DFT results

ordered Zn0.5Cd0.5S0.5Se0.25Te0.25 [#40] was studied in PBEsol (remark: doubtful: the gap is so narrow that the bands may be inverted), where its CBM effective mass equals 0.09 m_0. Ge4SiC [#156] (at 10 GPa) was studied in PBEsol, where its electronic DOS in a window of about ±0.2 eV centered on the Fermi energy equals 0.225 states/eV per atom. cubic perovskite SrVO3 (+2.25% shear strain between [110] and [001]) was studied in PBEsol (remark: doubtful), where its energy relative to the unstrained structure equals 1.932 meV per atom and its shearing stress equals 2.656 GPa. Ni5LiP [P4/mmm] (+4.5% uniaxial strain along [110]) was studied in LDA, where its electronic DOS in a window of about ±0.2 eV centered on the Fermi energy equals 1.175 states/eV per atom and its maximum site-projected spin moment equals 0.000 μ_B. Within revTPSS, cesium lead iodide dibromide (CsPbIBr2) [#36] (remark: doubtful: it includes the strain energy of another functional's geometry) is found to have a heat of formation of -1.31 eV atom⁻¹. krypton (Kr) [#194] was studied in r²SCAN+D3(BJ), where its directional harmonic mean hole mass ⟨1/mh*⟩⁻¹ equals 2.124 m_0. Within PBEsol, CuAgGeS3 [Cm] (-2.25% biaxial strain in the (001) plane) is found to have a calculated band-gap energy of 0.00 eV. Within rev-vdW-DF2, WMo2Se6 [#187] (+3% biaxial strain in the (0001) plane) is found to have a CBM effective mass of 0.71 m_0. Pd [Fm-3m] was studied in vdW-DF-cx, where its V/N equals 14.6 Å^3/atom. In experiments on it, the volume is 14.71 Å³/atom (diffraction). Within PET-OMat-S (machine-learned potential), Mn2CoMg [#216] is found to have a V/N of 13.2 Å^3/atom. Ti3WC2N2 [R-3m] was studied in r²SCAN, where its V/N equals 9.9 Å^3/atom. tantalum pentoxide (Ta2O5) [#12] (at 12 GPa) was studied in r²SCAN, where its strong-absorption edge at α = 10 × 10⁴ cm⁻¹ equals 3.821 eV, its 589 nm refractive index equals 2.331, its Im(ñ) at 589 nm equals 0.000 and its 193 nm refractive index equals 2.120. As measured, Ta2O5 (phase not stated) at ambient pressure has a refractive index of 2.28 (at 400 nm). Within r²SCAN, SrMgSi [Pnma] is found to have a V/N of 25.3 Å^3/atom. Within LDA+U, Sr2NiSeO6 [#87] (remark: not the ground state) is found to have a maximum site-projected spin moment of 1.778 μ_B. Within PBEsol, BaCrS2 [#129] (spins 90° spiral) is found to have an electronic DOS in a window of about ±0.4 eV centered on the Fermi energy of 0.287 states/eV per atom, a maximum site-projected spin moment of 3.186 μ_B and a total energy with respect to the solution started from parallel spins of 28.93 meV per Cr atom. Within r²SCAN, Ni3CuSn3 [#8] is found to have a lattice parameter along the a axis of 12.10 angstrom, a unit-cell parameter b of 4.071 angstrom, a unit-cell parameter c of 4.937 angstrom, a mass per unit volume of 8.668 g cm⁻³, an average nearest-neighbor distance of 2.476 angstrom and a β angle of the conventional unit cell of 110.1 degrees.